[HSE06 hybrid DFT] V5Ru3 (P4/mmm), +2.25% biaxial strain in the (001) plane: average volume per atom = 13.4 Å^3/atom
[DFT-LDA] hexagonal Zr3S (P6_322): theoretical band-gap energy = 0.00 eV
[HSE06 hybrid DFT] orthorhombic CsNaPdSe2 (Imm2): theoretical minimum direct energy gap = 1.988 eV, hole effective mass m_h* harmonically averaged over directions = 0.695 m_0
[r2SCAN-L] tetragonal YbFe2Ge2 (I4/mmm), spins ferromagnetic (remark: doubtful): ΔH_f = -0.43 eV per atom
[rVV10] triclinic C8H20Cu2I2N4S4 (P-1): average volume per atom = 12.2 Å^3/atom; vs observed: volume = 12.75 Å³/atom (296 K, diffraction)
[DFT (PBEsol)] trigonal CGe8Si3 (P3m1): ΔH_f = 0.25 eV per atom
[vdW-DF2] CoSn2 (I4/mcm), -0.8% biaxial strain in the (100) plane: average volume per atom = 20.7 Å^3/atom; vs observed: unstrained CoSn2 (I4/mcm): volume = 18.42 Å³/atom (diffraction)
[r2SCAN meta-GGA] cubic MnTe (F-43m), +1.5% biaxial strain in the (111) plane: average volume per atom = 33.0 Å^3/atom; vs observed: unstrained MnTe (P63/mmc): volume = 25.20 Å³/atom (diffraction)
[DFT (PBEsol)] trigonal Be3Zn3S4Te2 (P3m1): hole effective mass m_h* harmonically averaged over directions = 0.357 m_0, isotropic shear modulus μ (Hill approximation) = 39.32 GPa, Hill-averaged Young's modulus = 100.0 GPa, stiffness matrix element C11 = 127.8 GPa, stiffness matrix element C12 = 49.99 GPa
[DFT (PBEsol)] IrCo3 (Imm2), +0.8% biaxial strain in the (001) plane: average volume per atom = 11.6 Å^3/atom
[DFT (PBEsol)] hexagonal MgZn5Se6 (P-62m): average volume per atom = 22.4 Å^3/atom
[PET-OMat-S (machine-learned potential)] tetragonal TaCoSi (P-42m): K_0 = 181 GPa
[HSE06 hybrid DFT] tetragonal AuAlTe2 (I-42d): theoretical minimum direct energy gap = 1.138 eV, hole effective mass m_h* harmonically averaged over directions = 0.211 m_0
[r2SCAN meta-GGA] La2Zr2SiO9 (C2/m): effective mass of electrons = 1.26 m_0
[r2SCAN meta-GGA] tetragonal NiSbO4 (I4_1md), on the lattice of NiPO4: theoretical band-gap energy = 0.00 eV
[r2SCAN meta-GGA] tetragonal LaIrAs (I4_1md), -4.5% uniaxial strain along [100]: average volume per atom = 21.9 Å^3/atom